First-principles data

rutile TiO₂ was studied in AM05, where its volume equals 10 Å³/atom. In experiments on it, the volume is 10.41 Å³/atom (diffraction).
Within LDA, trigonal SrAl₂H₂ (P-3m1) is found to have a volume of 15 Å³/atom. In the lab, it shows a volume of 16.75 Å³/atom (diffraction).
Within r2SCAN, tetragonal MnCuZn₆ (P4/mmm) (+1% biaxial strain parallel to (001)) is found to have a volume of 14 Å³/atom.
rhombohedral Zr₃TeSe₂ (R32) was studied in SevenNet-0 (machine-learned potential), where its volume equals 22 Å³/atom.
LuZrGe (P4/nmm) was studied in PET-OMAD-S (machine-learned potential), where its volume equals 21 Å³/atom.
triclinic Zn₄Al₃GaP₄O₄ (P1) was studied in PBEsol, where its volume equals 15 Å³/atom.
Within PBEsol, TaRu2Ti (Fm-3m) is found to have a volume of 15 Å³/atom.
cubic ZrNbRu₂ (Fm-3m) was studied in SCAN, where its volume equals 16 Å³/atom.
orthorhombic HfW₂TiO₈ (Imm2) was studied in SevenNet-0 (machine-learned potential), where its volume equals 12 Å³/atom.
monoclinic As₄Se₅ (P2₁/m) (at 1.5 GPa) was studied in HSE06+D3(BJ), where its volume equals 24 Å³/atom.
Within PBEsol, monoclinic Lu₄S₄TeSe (C2/m) is found to have a volume of 26 Å³/atom.
InGaAl2Sb4 (Cm) was studied in PBEsol, where its volume equals 30 Å³/atom.
Within GFN1-xTB (tight binding), Ti4C3 (C2/m) is found to have a volume of 11 Å³/atom.
TaIrGe (F-43m) was studied in PET-OMAD-S (machine-learned potential), where its volume equals 18 Å³/atom.
hexagonal WSTe (P-6m2) was studied in r2SCAN+D3(BJ), where its volume equals 21 Å³/atom.
B2AsP (P-4m2) was studied in PBEsol+D3(BJ), where its volume equals 12 Å³/atom.